DFT results

r²SCAN+rVV10 run on wolframite-type InVO4 [P2/c], -3% biaxial strain in the (001) plane finished: volume = 10.5 Å³/atom [measured: unstrained InVO4 (Cmcm): volume = 13.53 Å³/atom (diffraction)]
EAM (force field) run on AgAl6Cu [P4/mmm, no. 123] finished: volume = 16.1 Å³/atom
PBEsol run on TiIrSi [P-62m] finished: volume = 14.2 Å³/atom
PBEsol run on AlGa2NP2 [Imm2, no. 44], at 8 GPa finished: volume = 15.5 Å³/atom